Simulation summary

PBEsol+SOC predicts that Heusler AlCo<sub>2</sub>Ta ((001) biaxial strain, ε = +1%) (remark: doubtful: the smearing may have much effect on the result) has a net spin moment of 0.48 μB per atom. Experimentally, unstrained AlCo2Ta (Fm-3m) has a saturation moment per atom of 0.375 μB.
DFT-PBEsol gives RuTlCsBr<sub>6</sub> in No. 129 a net spin moment of 0.22 μB per atom.
DFT-r2SCAN gives alpha-Co in No. 194 a net spin moment of 1.73 μB per atom. Measurements on Co (P63/mmc) find a saturation moment per atom of 1.72 μB (from saturation magnetisation).
DFT-PBEsol gives Ni<sub>3</sub>Pt<sub>2</sub>Mn<sub>2</sub> in No. 65 a net spin moment of 0.41 μB per atom.
DFT-r2SCAN predicts that Co<sub>6</sub>BSn<sub>2</sub> in No. 189 (with the lattice vectors of Co<sub>6</sub>BGe<sub>2</sub>) has a net spin moment of 0.74 μB per atom.
PBEsol+SOC predicts that MnAgNaH<sub>6</sub> in No. 216 has a net spin moment of 0.33 μB per atom.
rMS-RPBEl gives Fe4PtAl5 in P4/mmm a net spin moment of 0.16 μB per atom.
DFT-PBEsol predicts that Au<sub>3</sub>Cr in No. 221 ((001) biaxial strain, ε = +1%) has a net spin moment of 1.12 μB per atom.
DFT-PBEsol predicts that PtNi in No. 51 (pressure: 9 GPa) has a net spin moment of 0.47 μB per atom. In experiments on Ni0.5Pt0.5 (alloy, Fm-3m) at ambient pressure, the saturation moment per atom is 0.22 μB (average moment per atom).
HISS gives NiPt<sub>5</sub> in No. 123 (alternating spin-up and spin-down (001) planes) (remark: doubtful) a net spin moment of 0.38 μB per atom.
DFT-HSE06 gives MnLiNa<sub>2</sub>H<sub>6</sub> in No. 164 a net spin moment of 0.20 μB per atom.
DFT-PBEsol predicts that Pt<sub>5</sub>Mn<sub>4</sub> in No. 139 (remark: not the ground state) has a net spin moment of 1.79 μB per atom.
TASK gives TlPtMnTi in No. 216 (remark: doubtful) a net spin moment of 0.71 μB per atom.
DFT-r2SCAN gives Al<sub>2</sub>Ru<sub>2</sub>Pr<sub>2</sub>C in No. 12 a net spin moment of 0.63 μB per atom.
DFT-HSE06 gives FePdOTe in No. 59 (↑↓↑↓ spin order) a net spin moment of 0.00 μB per atom.
DFT-PBEsol predicts that Co<sub>7</sub>Mo<sub>6</sub> in No. 166 (ε_[0001] = +1.6%, uniaxial) has a net spin moment of 0.14 μB per atom.